DFT results

KSr2Y2Ge2O8(AsO4) [P21/m] by HSE06 hybrid DFT -> net moment 0.00 μB/atom
Bi1 S3 Sb1 [#198] by r2SCAN+rVV10 -> volume 27.0 Å³/atom
GdCu8Mg3Si4PTe3Se12 [Pm] by HSEsol -> largest atomic moment 7.00 μB, magnetisation 0.00 T, lead of parallel spins over the best other order -2 meV per magnetic atom
Na4Ni5Nb2O12 (sodium nickel niobium oxide) [#3] by r2SCAN+U -> net moment 0.00 μB/atom
Cd4Zn12S15 (cadmium zinc sulfide) [#217] by r2SCAN+rVV10 -> calculated band gap 2.69 eV
B2 Bi1 O6 Sc1 [#148] by r2SCANh -> calculated least direct gap 5.17 eV, calculated band gap with spin-orbit coupling 4.16 eV, density 5.44 g/cm³
ScInF4 (scandium indium fluoride) [#63], (021) slab by r2SCAN meta-GGA (remark: perhaps lowered by a distortion) -> surface energy 0.32 J/m2
Ti4TaTe4 (titanium tantalum telluride) [#87] by r2SCAN meta-GGA -> net moment 0.00 μB/atom
TiVB3 (titanium vanadium boride) [#63], (010) slab by r2SCAN meta-GGA -> work function 3.84 eV
LiCuSnS3 (lithium copper tin sulfide) [#9] by r2SCAN meta-GGA -> calculated least direct gap 0.64 eV, calculated band gap with spin-orbit coupling 0.64 eV
Be4 Gd1 Hg14 Li1 Se20 (1-10) surface [#1] by r2SCAN+rVV10 -> surface energy 0.44 J/m2
CaSe (calcium monoselenide) [#194], (10-10) slab by r2SCAN meta-GGA -> ionization energy 4.10 eV
intermetallic SmCuPb [#186] by r2SCAN meta-GGA -> density 10.02 g/cm³, energy above competing phases 26 meV/atom, states at Fermi level 0.13 per eV per atom
Ir [Cm], no spin by r2SCAN meta-GGA -> energy of formation 0.22 eV/atom
Ni5Be4Si2 (nickel beryllium silicide) [#71], (011) slab, spin polarization neglected by r2SCAN meta-GGA -> work function 4.60 eV
Br1 Cu16 Ge7 La1 S31 Zn8 [#8] by B3LYP -> density 4.14 g/cm³, energy above competing phases 38 meV/atom
Cu2 Ge1 Rh1 Se4 (001) surface [#121] by RPBE -> adsorption energy of H by RPBE 0.02 eV
Dy2Ru2GaSi3 (dysprosium ruthenium gallium silicide) [#38] by r2SCAN meta-GGA (remark: 4f moments left out) -> net moment 0.00 μB/atom
Cs16Ag7Bi8IrBr48 [I4/m] by HSEsol -> calculated band gap 0.84 eV
FeZr4Ru3Te4 (iron zirconium ruthenium telluride) [#6] by HSE06 hybrid DFT -> calculated band gap 0.00 eV
CuV2F12 [P-1] by r2SCAN+U+rVV10 (remark: the magnetic order is undecided) -> net moment 0.00 μB/atom
BiScTiO6 (bismuth scandium titanium oxide) [#79] by r2SCAN meta-GGA -> energy of formation -2.42 eV/atom
Ag2HfO3 [P6322] by r2SCAN meta-GGA -> density 8.18 g/cm³, energy above competing phases 42 meV/atom, cohesive energy 5.37 eV/atom
B2 Cr1 Nb3 Si1 W1 [#42], pH: 1 by a Pourbaix diagram (r2SCAN, with tabulated energies of ions and oxides) -> driving force to decompose in water at pH 1 and 0.3 V 3.43 eV per atom, share of its atoms other than O and H that dissolve or leave as gas at pH 1 and 0.3 V 50 %, volume of the solids with oxygen that it turns into at pH 1 and 0.3 V, over its own 1.9